First-principles data

Calculations on Zn6GaAl3O12 (Cm) (ε_[001] = +1%, uniaxial) with PBE yield a lattice parameter a of 28.00 Å, a b-axis length of 3.146 Å, a c-axis lattice parameter of 5.535 Å, a mass density of 5.016 g/cm3, a mean NN distance of 1.950 Å and a shortest center-to-vertex distance in the Al coordination polyhedron of 1.787 Å.
Calculations on LiRhIn2 (Fm-3m) with MS2 yield an electronic DOS in a window of about ±0.2 eV centered on the Fermi energy of 0.367 states/eV per atom and an average vF of 9.114 10⁵ m/s.
With MACE-MPA-0 (machine-learned potential), we obtain for Co2NiSn2S2 (C2/m) (-2.25% equibiaxial strain in (001), other strain components zero) an E_strain of 13.01 meV per atom and a direction-averaged in-plane stress σip (positive for tension) of -6.331 GPa.
Calculations on Al2SbAs (F-43m) with PBEsol yield a formation energy from the elements of -0.2 eV per atom.
Calculations on HfNbC2 (P4/mmm) (under biaxial strain of -0.8% in the (100) plane) with PBE yield a theoretical band-gap energy of 0.0 eV.
Calculations on Al4PN3 (P-43m) with PBE yield a theoretical Vickers hardness (Hv, empirical model) of 12.69 GPa, a longitudinal wave speed cL in a polycrystal of 9.477 km s⁻¹, a transverse sound velocity vt of the polycrystalline aggregate of 5.375 km s⁻¹ and a ΘD (elastic) of 758.4 K.
With PBEsol, we obtain for Nb4CN3 (Imm2) an electronic DOS in a window of about ±0.2 eV centered on the Fermi energy of 0.383 states/eV per atom.
Calculations on WP2 (C2/m) (+2.4% [001] uniaxial strain, lateral dimensions fixed) with SCAN yield a theoretical band-gap energy of 0.0 eV. Experimentally, unstrained WP2 (Cmc21) has a band gap of 0 eV (a metal, no gap).